## TaSiC₂ (P6₃mc)
DFT (PBE) results
remark: without LO-TO splitting
highest zone-center phonon: 713 cm⁻¹

## GaB₃N₂P₂ (Pmm2)
HSE03 results
calculated smallest direct gap: 1.952 eV

## LiAsO3 (R-3c), +1.5% biaxial strain in the (0001) plane
SevenNet-0 (machine-learned potential) results
volume: 12.0 Å³ per atom
lab value: unstrained LiAsO3 (R-3): volume 9.48 Å³/atom (diffraction)

## BaAl2HfO6 (R32), at 4 GPa
GLLB-SC results
calculated smallest direct gap: 5.804 eV

## HfNbN₂ (P4/mmm)
DFT (PBEsol) results
density: 11.39 g/cm³
mean distance to the nearest neighbour: 2.190 Å
lattice constant a: 3.136 Å
lattice constant c: 13.31 Å
mean distance from the Nb site to its 6 nearest neighbours: 2.212 Å

## CoAg2Cu (Ama2), +2% uniaxial strain along [010]
SevenNet-l3i5 (machine-learned potential) results
volume: 15.0 Å³ per atom

## Cr₂MoO₉ (P4/mmm)
DFT-LDA results
volume: 12.0 Å³ per atom

## LaAlTa₂O₈ (P2)
DFT (PBE) results
mean distance from the Al site to its 8 nearest neighbours: 2.338 Å

## delafossite ScCuO₂ (R-3m), uniaxial strain ε = +1.2% along [0001]
DFT (PBEsol) results
static dielectric constant: 13.6

## FePd (iron palladium) (R-3m)
DFT (PBEsol) results
magnetic moment: 1.57 μB per atom
lab value: Fe0.5Pd0.5 (alloy, Fm-3m): saturation moment per atom 1.586 μB

## 2H-silicon carbide (P6₃mc), uniaxial strain ε = -1% along [11-20]
GW (G₀W₀@PBE) results
calculated band gap: 3.03 eV
lab value: unstrained SiC (2H, P63mc): band gap 3.2 eV

## WMoS₂Se₂ (P3m1), (0001) biaxial strain, ε = -3%
PET-MAD-S 1.6+D3(BJ) (machine-learned potential) results
energy relative to the unstrained cell: 28.21 meV/atom
mean in-plane stress, positive in tension: -7.974 GPa